When BaCaTi2O6 (#123) is calculated with PET-OMat-S (machine-learned potential), the V/N is 12.4 Å³/atom.
We ran LDA (VWN) on TaTiW2 (#47) and found that its DOS within ~0.2 eV of EF is 1.254 states/eV per atom and its average vF is 4.415 10⁵ m/s.
When a sheet of silicon phosphide (fixed GeP cell) is calculated with PBE, the EA is 4.09 eV.
We ran PBE on beta-LiAsSe2 (remark: doubtful: it includes the strain energy of another functional's geometry) and found that its formation enthalpy is -0.55 eV/atom.
We ran r2SCAN+rVV10 on GaNbS4 (#187) and found that its theoretical bandgap is 0.00 eV.
When VWSi4 (#65) is calculated with r2SCAN, the a is 4.489 Å, the length of lattice vector b is 7.780 Å, the lattice constant c is 4.483 Å, the density ρ is 7.364 g/cm³, the mean nearest-neighbor separation is 2.567 Å and the d_min(V–first shell) is 2.576 Å.
We ran PBEsol on titanium dioxide-B (biaxially strained by +1.6% in the (001) plane) and found that its V/N is 12.1 Å³/atom. In the lab, unstrained TiO2 (P42/mnm) shows a volume of 10.39 Å³/atom (diffraction).
When HfZrSn2Se8 (#5) (biaxially strained by -3% in the (010) plane) is calculated with PBEsol, the effective mass of electrons is 0.56 m0.
We ran PET-OMAD-S+D3(BJ) (machine-learned potential) on cubic perovskite cesium calcium fluoride (#221) (biaxially strained by +1% in the (001) plane) and found that its V/N is 17.9 Å³/atom.
We ran PBE on O3-type NaCrS2 (R-3m) and found that its V/N is 18.1 Å³/atom. When it is measured, the volume is 17.77 Å³/atom (300 K, diffraction).
We ran PET-MAD-S 1.6 (machine-learned potential) on Cr3Co3Ir2 (#187) (biaxially strained by -0.8% in the (0001) plane) and found that its V/N is 11.5 Å³/atom.
When MgO (Fm-3m) is calculated with WC, the V/N is 9.4 Å³/atom. As measured, it has a volume of 9.35 Å³/atom (300 K, diffraction).
We ran PET-MAD-S 1.6 (machine-learned potential) on ZrMoCN (P-3m1) and found that its G_VRH is 153.9 GPa, its Young's modulus E in the Hill approximation is 383.8 GPa, its c11 is 415.1 GPa, its c12 is 108.5 GPa, its c13 is 190.0 GPa and its c33 is 503.0 GPa.
When HfCo2 (Fd-3m) (at 6 GPa) is calculated with PET-OMAD-S (machine-learned potential), the V/N is 12.6 Å³/atom. In experiments on HfCo2 (Fd-3m) at ambient pressure, the volume is 13.68 Å³/atom (diffraction).
When Ga5N2P3 (#44) (P = 3 GPa) is calculated with r2SCAN, the V/N is 15.9 Å³/atom.
We ran PBEsol on Cd3MgS2Se2 (#35) and found that its bulk elastic modulus is 55 GPa.
We ran PBEsol on L12 YAl3 (Pm-3m) and found that its density ρ is 3.748 g/cm³, its mean nearest-neighbor separation is 2.985 Å, its a is 4.222 Å and its mean Al-site bond distance (CN = 12) is 2.985 Å. Experiment gives YAl3 (hexagonal, high-temperature) a density of 3.6 g/cm³.
When Mg2Mn4S5Se (#156) is calculated with MACE-MPA-0 (machine-learned potential), the c44 is 15.06 GPa.
When NaLuO2 (#141) is calculated with MACE-MPA-0 (machine-learned potential), the lowest q = 0 optical phonon frequency ν_opt (minus sign if imaginary) is 94.94 cm⁻¹.
When Pt7Si4 (#44) (biaxially strained by +1% in the (100) plane) is calculated with PBEsol, the maximum distance from Pt to its first-shell neighbors is 2.957 Å and the out-of-plane strain ε⊥ for the (100) orientation is -1.499 %.
We ran PBE on PbSrTi2O6 (#99) (remark: doubtful) and found that its lattice constant c is 8.184 Å.
We ran PBE on In7P5As2 (#5) (ordered, space group C2, 48% unlike pairs) (remark: doubtful: it includes the strain energy of another functional's geometry) and found that its formation enthalpy is -0.25 eV/atom.
We ran EAM (force field) on Pd3Fe (#12) and found that its V/N is 14.0 Å³/atom.
When ordered Ge0.5Si0.5O2 (#65) (biaxially strained by +2% in the (001) plane) is calculated with HSE06@PBE, the theoretical direct gap Eg,dir is 4.784 eV.
When a sheet of MoSSe is calculated with PBE, the a is 3.250 Å, the mean nearest-neighbor separation is 2.459 Å and the thickness excluding van der Waals radii is 3.233 Å.
When SnGeSSe (#6) (biaxially strained by +2% in the (001) plane) is calculated with rev-vdW-DF2, the effective mass of electrons is 0.39 m0.
When Hf2ZrTiO8 (#121) (biaxially strained by +3% in the (001) plane) is calculated with PBE, the E_strained − E_unstrained is 29.07 meV/atom and the mean in-plane normal stress in the tension-positive convention is 13.65 GPa.
When NaNiTeO4 (#74) is calculated with r2SCAN, the net magnetic moment μ is 0.00 Bohr magnetons per atom.
We ran HSE06@PBE on BeGa2O4 (#11) (biaxially strained by +3.6% in the (001) plane, cell otherwise fixed) and found that its theoretical bandgap is 3.89 eV.
We ran PBE on YInGa2O6 (#8) (uniaxial [100] strain of +2.4%) and found that its effective mass of electrons is 0.27 m0.
We ran rev-vdW-DF2 on SiBr3 (C2/m) and found that its V/N is 33.1 Å³/atom. Experiment gives it a volume of 33.76 Å³/atom (173 K, diffraction).
We ran PBE on K2Li3GaO4 (P21/c) (+1.6% biaxial strain in the (001) plane, other dimensions held) and found that its E_strained − E_unstrained is 1.949 meV/atom and its mean in-plane normal stress in the tension-positive convention is 1.780 GPa.